Compound  Symmetry  System  Theory  Remark  Result  experiment
tetragonal Ti-Ga compound Ti2Ga3(100) slab  P4/m  21.7 Å film  r²SCAN+SOC  -  average DOS within approximately ±0.2 eV of the Fermi level 0.527 states/eV per atom  -
monoclinic titanium niobium nitride Ti2Nb3N5(001) slab  C2/m  9.7 Å film  r²SCAN+SOC  -  electron work function 3.14 eV  -
monoclinic Ti-Ir-Au compound TiIrAu(100) slab  C2/m  8.7 Å film  HSE06  doubtful: it includes the strain energy of another functional's geometry  surface energy 2.02 J/m²  -
antiperovskite Co3CuN  -  -  PBEsol+DMFT  -  max. long-lived d moment (PM state) 0.803 Bohr magnetons; largest instantaneous d-shell magnetic moment 1.578 Bohr magnetons  -
V4Pd5  I4/mmm  (001) surface, 5.5 Å film  r²SCAN+SOC  -  electron work function 4.42 eV  -
monoclinic strontium aluminate  C2  -  r2SCAN  -  cell volume per atom 13.8 Å³/atom  SrAl2O4 (P21): volume = 13.71 Å³/atom (diffraction)
Cs5KBi2  P-6m2  -  r2SCAN  -  a-axis lattice constant 6.574 Å; c-axis lattice parameter 12.05 Å  -
tetragonal BaMg4Ge2Si  P4/mmm  -  MGGAC  -  average DOS within approximately ±0.4 eV of the Fermi level 0.112 states/eV per atom  -
rhombohedral NbBSe  R-3m  two-dimensional (2D) nanosheet, 1 layer  r²SCAN+D3(BJ)  -  cleavage energy 0.49 J/m²  -
ZnCd3Se4  P-43m  -  r2SCAN  -  a-axis lattice constant 6.018 Å  -
TiNb3  Fm-3m  (110) surface, 13.8 Å film  r²SCAN+SOC  -  surface energy 2.09 J/m²  -
tetragonal LiBaOH  P4/nmm  Mg replacing Li (Mg_Li), 1 in 8  r2SCAN  doubtful  net magnetic moment of the simulation cell (spin only) 0.120 Bohr magnetons; largest local spin magnetic moment μ_spin 0.004 Bohr magnetons  -
rhombohedral B2PSb  R3m  neutral F interstitial defect (F_i), 32-atom cell  r²SCAN+D3(BJ)  doubtful: the moment doesn't fit the electron count, so bands are partly filled on this k-mesh  theoretical HOMO-LUMO energy gap ΔEHL 0.000 eV  -
tetragonal Ti-V-Co compound TiV2Co9  P4/mmm  Nb replacing vanadium (Nb_V), 1 in 8  r2SCAN  -  a-axis lattice constant 3.508 Å; c-axis lattice parameter 10.53 Å; mean dopant-site bond length (CN = 12) 2.518 Å; ΔV/V (per-atom volumes) 0.953 %  -
LuTaN2O  Fmmm  -  r2SCAN  -  ΔEf -2.08 eV/atom  -
triclinic ZnAl2Se3Te  P1  -  r2SCAN  -  theoretical max. energy gap near EF 2.376 eV; theoretical HOMO-LUMO energy gap ΔEHL 2.376 eV  -